Computed values

Q: What does DFT (PBEsol) give for orthorhombic Sc<sub>2</sub>MnTeO<sub>8</sub> in #65 (FM)?
A: The volume is 11.2 Å³/atom.

Q: What does HSE06+D3 give for orthorhombic Ge<sub>2</sub>H<sub>6</sub>O<sub>2</sub>S in #63?
A: The calculated smallest direct gap is 4.346 eV and the hole mass (harmonic mean over directions) is 1.569 m_e.

Task: estimate the DFT (PBEsol) result for orthorhombic LaCrC<sub>2</sub> in #38 (120° spin spiral).
Answer: largest spin moment on one atom 0.825 μB and density of states within about 0.4 eV of the Fermi level 0.694 states/eV per atom

Task: estimate the optPBE-vdW result for monoclinic In<sub>5</sub>GaAs<sub>2</sub>Sb<sub>4</sub> in #8 (+1% biaxial strain parallel to (010)).
Answer: energy relative to the unstrained cell 1.606 meV/atom and mean in-plane stress, positive in tension 0.782 GPa

Task: estimate the WC result for tetragonal Sr<sub>2</sub>NiPt<sub>3</sub>Si<sub>4</sub> in #115.
Answer: volume 17.8 Å³/atom

Task: estimate the MACE-MPA-0 (machine-learned potential) result for tetragonal ordered BaSn<sub>0.5</sub>Ge<sub>0.5</sub>O<sub>3</sub> in #123.
Answer: lowest optical phonon at the zone centre (negative if imaginary) -144.1 cm⁻¹

Q: What does MACE-MPA-0 (machine-learned potential) give for tetragonal Co<sub>2</sub>PdSi<sub>2</sub> in #127 (+1.2% biaxial strain parallel to (100))?
A: The energy relative to the unstrained cell is 2.709 meV/atom and the mean in-plane stress, positive in tension is 3.061 GPa.

Q: What does G0W0+BSE give for hexagonal Y<sub>2</sub>O<sub>3</sub> in #164?
A: The refractive index at 589 nm with excitons is 2.114.
Experimentally, Y2O3 (Ia-3) has a refractive index of 1.89 (polycrystal, at 1060 nm).